{"formula": "Ti2SnN", "sg": "R-3m", "xc": "r2SCAN", "formation energy [eV per atom]": -1.13}
{"formula": "Hg₂SbPO₄I₂", "sg": "Pm", "xc": "rVV10", "formation energy [eV per atom]": -0.95}
{"formula": "BeZn7S5Se3", "sg": "P3m1", "xc": "r2SCAN", "formation energy [eV per atom]": -0.94}
{"formula": "In₂GeS", "sg": "I4̄2d", "xc": "LDA", "formation energy [eV per atom]": -0.25}
{"formula": "ordered W₀.₂₅Mo₀.₇₅N", "sg": "P3̄m1", "xc": "r2SCAN", "formation energy [eV per atom]": -0.43}
{"formula": "HfWMo2Te8", "sg": "C2", "xc": "rVV10", "formation energy [eV per atom]": -0.18}
{"formula": "BaSrYAsO₆", "sg": "F4̄3m", "xc": "HSE06", "formation energy [eV per atom]": -2.72}
{"formula": "BeAg2GeSe4", "sg": "I-4", "xc": "r²SCAN+rVV10", "formation energy [eV per atom]": -0.40}
{"formula": "Ba₂AuAs", "sg": "R3m", "xc": "MS2", "remark": "doubtful: it includes the strain energy of another functional's geometry", "formation energy [eV per atom]": -0.85}
{"formula": "CaPdP", "sg": "P6₃/mmc", "xc": "PET-OMat-S (machine-learned potential)", "formation energy [eV per atom]": -1.01}
{"formula": "PbSnSSe", "sg": "R3m", "xc": "PET-MAD-S 1.6 (machine-learned potential)", "formation energy [eV per atom]": -0.55}
{"formula": "SnZn₃TeSe₃", "sg": "Pm", "xc": "PBEsol", "formation energy [eV per atom]": -0.44}
{"formula": "ordered Hf₀.₅Zr₀.₅W₂", "sg": "F4̄3m", "xc": "PET-OMat-S (machine-learned potential)", "formation energy [eV per atom]": -0.14}
{"formula": "A15 Nb3Sn", "sg": "Pm-3n", "xc": "PBEsol", "formation energy [eV per atom]": -0.22, "measured": "NbSn0.3333 (alloy, Pm-3n): formation enthalpy -21.59 kJ/mol (298 K, Knudsen effusion mass spectrometry at high temperature)"}
{"formula": "In2Si2S3O3", "sg": "P1", "xc": "PBEsol", "formation energy [eV per atom]": -1.23}
{"formula": "AgZn₂Al", "sg": "Pmmn", "xc": "r2SCAN", "formation energy [eV per atom]": 0.00}
{"formula": "Li₂AgCl₃", "sg": "Immm", "xc": "PBEsol", "formation energy [eV per atom]": -1.29}
{"formula": "LaPdGa", "sg": "C2/m", "xc": "HSE06", "remark": "doubtful: it includes the strain energy of another functional's geometry", "formation energy [eV per atom]": -0.93}
{"formula": "HfWTi2C4", "sg": "R3m", "xc": "vdW-DF3-opt1", "formation energy [eV per atom]": -0.76}
{"formula": "Pb₅Si₃", "sg": "Amm2", "xc": "r²SCAN+SOC", "formation energy [eV per atom]": 0.34}
{"formula": "Sb4SeTe5", "sg": "C2/m", "xc": "r²SCAN+D4", "formation energy [eV per atom]": -0.16}
{"formula": "Pb₇SnSe₈", "sg": "P4/mmm", "xc": "PBEsol", "formation energy [eV per atom]": -0.52}
{"formula": "In₅NP₄", "sg": "Imm2", "xc": "LDA", "remark": "doubtful: it includes the strain energy of another functional's geometry", "formation energy [eV per atom]": -0.16}
{"formula": "Ca₆ZrO₈", "sg": "Fm3̄m", "xc": "LDA", "remark": "doubtful: it includes the strain energy of another functional's geometry", "formation energy [eV per atom]": -3.42}
{"formula": "PdPtGe2", "sg": "Pmn21", "xc": "rev-vdW-DF2", "remark": "doubtful: it includes the strain energy of another functional's geometry", "formation energy [eV per atom]": -0.46}
{"formula": "Ca₂HfZr₃Ir₄", "sg": "C222", "xc": "PET-OMAD-S (machine-learned potential)", "formation energy [eV per atom]": -0.67}
{"formula": "Cu₂AlGaSe₂Te₂", "sg": "C2", "xc": "r2SCAN", "formation energy [eV per atom]": -0.50}
{"formula": "VTa₂B₂", "sg": "P4/mbm", "xc": "r²SCAN-L", "formation energy [eV per atom]": -0.75}
{"formula": "MoNi6In", "sg": "P4/mmm", "xc": "PET-OMat-S (machine-learned potential)", "formation energy [eV per atom]": -0.08}
{"formula": "Au₃Ag₄", "sg": "Immm", "xc": "HSE06", "formation energy [eV per atom]": -0.06}
{"formula": "NbRuSi₂", "sg": "P4/nmm", "xc": "PET-OMat-S (machine-learned potential)", "formation energy [eV per atom]": -0.39}
{"formula": "Cs₂HgGeS₄", "sg": "C2", "xc": "PET-OMat-S (machine-learned potential)", "formation energy [eV per atom]": -0.75}